Simulation summary

Within MS-PBEl, tetragonal BaCoS2 (P4/nmm) is found to have an electronic DOS in a window of about ±0.2 eV centered on the Fermi energy of 0.551 states/eV per atom, a spin polarization near the Fermi level of -29.72 % and a maximum site-projected spin moment of 1.691 μ_B. When BaCoS2 (P4/nmm) is measured, the ordered moment is 3 μB (for Co, roughly, by neutron diffraction, on a powder).
IrMn7 (Fm-3m) (+0.5% uniaxial strain along [001]) was studied in r²SCAN, where its calculated band gap Eg equals 0.0 eV.
AuAlSe2 (R3m) was studied in SevenNet-0 (machine-learned potential), where its B0 equals 32 GPa.
Within DD-RSH-CAM, CaGe2Te3 (Immm) is found to have a calculated band gap Eg of 1.0 eV.
Cd2CrAl3O8 (R-3m) (+1.12% shear strain between [11-20] and [0001]) was studied in GGA-PBEsol, where its maximum site-projected spin moment equals 2.418 μ_B, its E_strain equals 0.237 meV atom⁻¹ and its shearing stress (τ) equals 0.631 GPa.
Within r²SCAN+D3(BJ), 3R-TaS2 (R3m) (+0.5% biaxial strain in the (0001) plane) is found to have a volume of 20 Å3/atom. In the lab, unstrained TaS2 (Fmm2) shows a volume of 35.06 Å³/atom (diffraction).
GeSi3 (Pmmn) was studied in HSE, where its calculated band gap Eg equals 1.1 eV.
α-WB (I41/amd) was studied in r²SCAN, where its volume equals 10 Å3/atom. In experiments on it, the volume is 10.27 Å³/atom (diffraction).
Within HSE, CsK2Ag3C6 (C2/m) is found to have a ρ_calc of 3.091 g/cm^3, a mean nearest-neighbour distance of 1.914 Å, an a-axis lattice constant of 12.32 Å, a lattice constant b of 6.452 Å, a lattice parameter c of 8.308 Å and a conventional unit cell angle β of 99.21 deg.
Within HSE, InAs (P63/mmc) is found to have a calculated band gap Eg of 0.0 eV. As measured, InAs (F-43m) has a band gap of 0.36 eV (300 K).
Within SevenNet-0 (machine-learned potential), CaV3O8 (C2/m) is found to have a volume of 14 Å3/atom.
Within r²SCAN, LiAgAlInS4 (I-4) is found to have a calculated min. direct gap of 2.409 eV.